First-principles data

crystal & symmetry & experiment & functional & remark & result \\
\hline
InGaGe & P6₃/mmc, no. 194 & - & PET-OMat-S (machine-learned potential) & doubtful: it relaxed to a cell whose proportions differ from the given one's by over 8% & elastic constant C44 9.45 GPa; Poisson's ratio (Hill) 0.379; vL (polycrystal) 2.955 km/s; polycrystalline transverse sound velocity 1.307 km/s; θD from elastic constants 150.3 K \\
Al₄Se₃S & P3m1, no. 156 & - & PET-OMat-S+D3(BJ) (machine-learned potential) & - & elastic constant C44 5.78 GPa \\
BaNbO₃ & P6₃/mmc, no. 194 & - & SevenNet-l3i5 (machine-learned potential) & - & elastic constant C44 38.57 GPa \\
wurtzite CdO & P6₃mc, no. 186 & CdO (cubic, Fm-3m): Debye temperature 415 K & revPBE+D3(BJ) & doubtful & elastic constant C44 15.58 GPa; Poisson's ratio (Hill) 0.430; vL (polycrystal) 4.165 km/s; polycrystalline transverse sound velocity 1.458 km/s; θD from elastic constants 192.7 K \\
hexagonal WSi2 & P6422 & - & DFT (PBE) & - & elastic constant C44 138.2 GPa \\
In2Te5 & I4/m & - & PET-OMat-S (machine-learned potential) & - & elastic constant C44 16.22 GPa; Poisson's ratio (Hill) 0.138; vL (polycrystal) 2.471 km/s; polycrystalline transverse sound velocity 1.601 km/s; θD from elastic constants 157.1 K \\
NaCl-type InSe & - & - & PBE+D3(BJ) & - & elastic constant C44 14.29 GPa \\
VGeSi & I4mm, no. 107 & - & PET-MAD-S 1.6 (machine-learned potential) & - & elastic constant C44 190.8 GPa; Poisson's ratio (Hill) 0.178; vL (polycrystal) 7.198 km/s; polycrystalline transverse sound velocity 4.504 km/s; θD from elastic constants 623.2 K \\
Cu & - & C44 75 GPa (cubic, single crystal, 298 K), Poisson's ratio 0.34 (polycrystal, 295 K), longitudinal speed of sound 4760 m/s, or 4.76 km/s (fcc), transverse speed of sound 2.33 km/s (polycrystal), Debye temperature 315 K (3-layer polytype, calorimetric, fitted where Cm = half of 3R) & DFT-LDA & - & elastic constant C44 115.5 GPa; Poisson's ratio (Hill) 0.342; vL (polycrystal) 5.543 km/s; polycrystalline transverse sound velocity 2.714 km/s; θD from elastic constants 409.4 K \\
Al₃P₂As & I4̄m2, no. 119 & - & MACE-MPA-0+D3(BJ) (machine-learned potential) & - & elastic constant C44 58.97 GPa; Poisson's ratio (Hill) 0.318; empirical-model Hv 6.232 GPa; vL (polycrystal) 7.323 km/s; polycrystalline transverse sound velocity 3.786 km/s; θD from elastic constants 457.8 K \\
Zn₃Hg₃S₃TeSe₂ & P31m, no. 157 & - & Stillinger-Weber (force field) & - & elastic constant C44 24.21 GPa; Poisson's ratio (Hill) 0.324; vL (polycrystal) 4.019 km/s; polycrystalline transverse sound velocity 2.051 km/s; θD from elastic constants 234.4 K \\
TaV₃C₄ & P6̄m2, no. 187 & - & MACE-MPA-0 (machine-learned potential) & - & elastic constant C44 97.19 GPa \\
GaAl₅P₃As₃ & P3m1, no. 156 & - & PET-OMat-S (machine-learned potential) & - & elastic constant C44 37.97 GPa; Poisson's ratio (Hill) 0.252; empirical-model Hv 6.489 GPa; vL (polycrystal) 6.312 km/s; polycrystalline transverse sound velocity 3.632 km/s; θD from elastic constants 427.3 K \\
Li4SrTe2Br2 & P4/mmm & - & SevenNet-0+D3(BJ) (machine-learned potential) & - & elastic constant C44 5.75 GPa \\
CaAl₂S₄ & Fd3̄m, no. 227 & - & vdW-DF-cx & - & elastic constant C44 31.44 GPa; Poisson's ratio (Hill) 0.417 \\
Sc2Nb2Al3 & P6/mmm & - & PET-MAD-S 1.6 (machine-learned potential) & - & elastic constant C44 67.20 GPa \\
Sr₃HfTi₂O₉ & P3̄m1, no. 164 & - & MACE-MPA-0 (machine-learned potential) & - & elastic constant C44 105.4 GPa; Poisson's ratio (Hill) 0.249; vL (polycrystal) 7.178 km/s; polycrystalline transverse sound velocity 4.149 km/s; θD from elastic constants 584.8 K \\
Hf4Zr3N7 & R-3m & - & PET-OMAD-S (machine-learned potential) & - & elastic constant C44 194.3 GPa; Poisson's ratio (Hill) 0.259; vL (polycrystal) 6.348 km/s; polycrystalline transverse sound velocity 3.620 km/s; θD from elastic constants 530.0 K \\
NaCl-type HgSe & - & HgSe (F-43m): Poisson's ratio 0.361 (isotropic average of measured elastic constants), Debye temperature 151 K & DFT (r2SCAN) & - & elastic constant C44 20.19 GPa; Poisson's ratio (Hill) 0.373; vL (polycrystal) 3.057 km/s; polycrystalline transverse sound velocity 1.376 km/s; θD from elastic constants 160.7 K \\
Sn5Ge3Si4 & P3m1 & - & PET-OMat-S (machine-learned potential) & - & elastic constant C44 26.59 GPa \\
Zn₃TeO₆ & R3, no. 146 & - & MACE-MPA-0 (machine-learned potential) & - & elastic constant C44 27.02 GPa; Poisson's ratio (Hill) 0.377; vL (polycrystal) 5.603 km/s; polycrystalline transverse sound velocity 2.490 km/s; θD from elastic constants 373.5 K \\
Cd₅Hg₃S₇Se & R3m, no. 160 & - & PET-OMat-S (machine-learned potential) & - & elastic constant C44 14.78 GPa; Poisson's ratio (Hill) 0.348; vL (polycrystal) 3.586 km/s; polycrystalline transverse sound velocity 1.730 km/s; θD from elastic constants 193.2 K \\
NiCoPtAl₃ & P4mm, no. 99 & - & PET-OMat-S (machine-learned potential) & - & elastic constant C44 100.9 GPa \\
Ta₃C₂ & R3m, no. 160 & - & PET-OMAD-S (machine-learned potential) & - & elastic constant C44 46.46 GPa; Poisson's ratio (Hill) 0.346; vL (polycrystal) 4.915 km/s; polycrystalline transverse sound velocity 2.385 km/s; θD from elastic constants 343.0 K \\